Calculated properties

formula  space group  case  functional  volume [Å³/atom]  lab value
GaAlSbAs  Pm  1 + 1 superlattice  PET-OMAD-S (machine-learned potential)  25.7  -
ZrSnO4  P21/c  -  SevenNet-0 (machine-learned potential)  13.0  -
Li2BrCl  R-3m  4:4 superlattice  revPBE+D3(BJ)  17.5  -
GaInPAs  Pmm2  3:3 superlattice  r2SCAN+rVV10  23.9  -
Pb4GeCSn2  P3m1  1:1 superlattice  PET-OMAD-S (machine-learned potential)  31.4  -
Cu2RbCsS4  C2/m  2:2 superlattice  PBEsol  32.7  -
Cd4AsPCl2  Pm  1:1 superlattice  PBE  30.7  -
TiMoSSe2Te  Pm  2 + 2 superlattice  r2SCAN+D3(BJ)  21.8  -
ScLuCsCAs  P4mm  2:2 superlattice  PET-OMAD-S (machine-learned potential)  29.9  -
Fe2Ru2NbTaSc2  Pma2  2:2 superlattice  SevenNet-l3i5 (machine-learned potential)  15.5  -
HgCdSSe  R3m  -  Stillinger-Weber (force field)  26.4  -
AgNaCl2  P4/nmm  2:2 superlattice  PBEsol  20.9  -
GaAlN2  P-6m2  3:3 superlattice  PBE  10.9  -
diamond-cubic Ge  Fd-3m  -  LAK  24.3  volume = 22.63 Å³/atom (298 K, diffraction)
SrZn2N2  P-3m1  -  PET-OMat-S (machine-learned potential)  13.9  -
NbHfSi2C4  P3m1  1:1 superlattice  PET-OMat-S (machine-learned potential)  12.9  -
Zn4SeSTe2  P3m1  1:1 superlattice  Stillinger-Weber (force field)  24.9  -
La2Y2SbBi3  Pmm2  2 + 2 superlattice  PBE  33.8  -
GeC3  P-4m2  -  PET-MAD-S 1.6 (machine-learned potential)  8.6  -
NaAlS2  P3m1  -  r2SCAN  23.3  -
GaScIn2N4  P3m1  1:1 superlattice  MACE-MPA-0+D3(BJ) (machine-learned potential)  14.2  -
MoZr2HfC4  Cm  -  MACE-MPA-0 (machine-learned potential)  12.9  -
Al2SbAs  Pmc21  1 + 1 superlattice  PET-OMat-S (machine-learned potential)  26.7  -
BiSb (bismuth antimonide)  P2/m  3:3 superlattice  PET-MAD-S 1.6 (machine-learned potential)  34.3  -
CaCdAsH  P4/mmm  1 + 1 superlattice  MACE-MPA-0 (machine-learned potential)  20.1  -
MnFeS2O8  Amm2  2 + 2 superlattice  PBE  12.3  -
cubic caesium lead bromide  -  -  PBEsol  40.3  volume = 40.45 Å³/atom (diffraction)
ZrTiCl8  P-1  2 + 2 superlattice  LDA  23.6  -
SnTiSe4  P3m1  -  PBE+D3(BJ)  23.5  -
Fe2PdPtNi4  Pm  2 + 2 superlattice  PBEsol  11.9  -
Sc2BiYO6  P-3m1  1:1 superlattice  MACE-MPA-0 (machine-learned potential)  14.4  -
Re2NbTa  C2/m  -  r2SCAN  16.1  -